First-principles data

Formula	Symmetry	System	Functional	Remark	Result	observed
rocksalt GaTe	-	-	PET-OMAD-S (machine-learned potential)	without LO-TO splitting	maximum zone-center phonon frequency (no LO-TO splitting) 81 cm-1	GaTe (C2/m): highest zone-centre phonon = 284 cm⁻¹ (Raman scattering)
PbS₂	Pa3̄	-	r2SCAN+rVV10	-	cell volume per atom 27.2 Å³/atom	-
MgGa₂SiN₄	I4̄2m	biaxial ε_∥ = +3%, (001) plane	r2SCAN0	-	computed lowest direct bandgap 5.043 eV	-
SrCdNBr	R3̄m	-	PBEsol	-	electron effective mass 0.19 m_0	-
Ba₂ZnF₆	P3̄m1	-	PBEsol	-	cell volume per atom 14.2 Å³/atom	-
Zn5Hg3S8	P3m1	-	TPSS	-	computed lowest direct bandgap 0.524 eV	-
PdAuIn₂	P4/mmm	at a pressure of 10 GPa	r2SCAN-L	-	cell volume per atom 17.7 Å³/atom	-
CdSnO₃	P2₁/m	-	PBEsol	doubtful	hole conductivity effective mass (directional harmonic mean) 0.713 m_0	-
Cs₂PdF₆	P3̄m1	at a pressure of 5 GPa	r²SCAN	-	frequency of the lowest Γ-point optical mode (negative values denote imaginary frequencies) 81.05 cm-1; mean electronic dielectric constant ε_∞ 2.822; orientationally averaged refractive index in the long-wavelength limit 1.680; double refraction (n_e − n_o) -0.030	-
SrLiAuGeS₂Se₂	P1	-	HSE06	-	electron effective mass 0.41 m_0	-
RbCs4F5	C2/m	-	HSE06	-	electron effective mass 0.43 m_0	-
DyV₂O₆	P3̄1m	-	PBEsol+SOC	-	electronic density of states near the Fermi level (within about 0.2 eV) 1.129 states/eV per atom; largest local spin magnetic moment μ_spin 4.678 μ_B; maximum absolute local orbital moment 2.815 μ_B	-
Ti₃ZnIn₂	P4/mmm	-	PBEsol	-	electronic density of states near the Fermi level (within about 0.4 eV) 0.939 states/eV per atom; frequency of the highest optical mode at Γ in the computed cell 269.1 cm-1	-
4H-Ag	P6₃/mmc	+2.4% [112̄0] uniaxial strain	GFN1-xTB (tight binding)	without LO-TO splitting	maximum zone-center phonon frequency (no LO-TO splitting) 166 cm-1	-
TiPdSi	P6̄m2	-	LDA (VWN)	-	electronic density of states near the Fermi level (within about 0.4 eV) 0.634 states/eV per atom	-
Ra2YMoO6	Fm-3m	-	r2SCAN+rVV10	-	formation energy per atom -3.09 eV/atom	-
W₅Mo₄	I4/mmm	-	optB88-vdW	-	electronic density of states near the Fermi level (within about 0.2 eV) 0.531 states/eV per atom	-
Cd3SnSe4	Pm-3m	-	PET-OMAD-S (machine-learned potential)	-	bulk modulus 63 GPa	-
K₃ScCl₆	R3̄	-	HSE12	-	bulk modulus 16 GPa	-
Ta₆ZnGa₂Al₃	C2	-	r²SCAN	-	ρ_calc 11.66 g/cm3; mean nearest-neighbor separation 2.628 Å; unit-cell parameter a 8.897 Å; unit cell dimension b 10.44 Å; cell parameter along the c axis 5.142 Å; lattice angle β of the conventional cell 125.2 degrees	-
RbIBr₂	R3̄m	at the lattice parameters of KIBr₂	r²SCAN	-	frequency of the lowest Γ-point optical mode (negative values denote imaginary frequencies) 61.05 cm-1; mean electronic dielectric constant ε_∞ 2.873; orientationally averaged refractive index in the long-wavelength limit 1.695; double refraction (n_e − n_o) 0.602	-
In₃AlSe₆	R3	biaxial ε_∥ = +1.5%, (0001) plane	PBEsol	-	cell volume per atom 24.5 Å³/atom	-
Sc₃AlN₄	Cmmm	biaxial ε_∥ = -1%, (001) plane	PBEsol on HSE06 bands + SOC	-	isotropic average of the electron mobility at T = 300 K 850.9 cm²/(V s); average electron mobility in the strained plane at 300 K 736.5 cm²/(V s); cross-plane electron mobility (normal to the strained plane, 300 K) 1080 cm²/(V s); one-third of the trace of the hole mobility tensor at 300 K 536.8 cm²/(V s); 300 K average hole mobility in the plane of the applied strain 575.9 cm²/(V s); μ_h,⊥ (⊥ to strained plane, T = 300 K) 458.6 cm²/(V s)	-
cubic Na₃Sb	Fm3̄m	+1% [001] uniaxial strain, lateral dimensions fixed	MACE-MPA-0 (machine-learned potential)	-	strain energy per atom 0.199 meV atom⁻¹; σ_uniaxial (tensile > 0) 0.240 GPa	-
MoVW₂	F4̄3m	-	LDA	-	electronic density of states near the Fermi level (within about 0.2 eV) 0.455 states/eV per atom; average Fermi velocity 7.147 10⁵ m/s	-
Pt₃IrSi₂	Cm	-	vdW-DF-cx	-	electronic density of states near the Fermi level (within about 0.2 eV) 0.184 states/eV per atom	-
NaAlAsH	P6₃mc	at a pressure of 9 GPa	PBEsol+D3(BJ)-ATM	-	static dielectric constant ε_0 9.6	-
Na₂YAgI₆	R3	-	WC	-	formation energy per atom -1.27 eV/atom	-
chalcopyrite CuGaS₂	-	-2% [110] uniaxial strain	r²SCAN	-	computed lowest direct bandgap 1.296 eV	unstrained CuGaS2 (chalcopyrite, I-42d): band gap = 2.4 eV (direct)
MoPt3	I4/mmm	-	rMS-RPBEl	-	cell volume per atom 14.9 Å³/atom	-
TiNiSi-type TiPtGe	-	-	PBEsol	-	Debye temperature Θ_D from the average sound velocity 360.6 K	-
Ba₂ScTaO₆	P4/mmm	-	PBEsol	without LO-TO splitting	maximum zone-center phonon frequency (no LO-TO splitting) 789 cm-1	-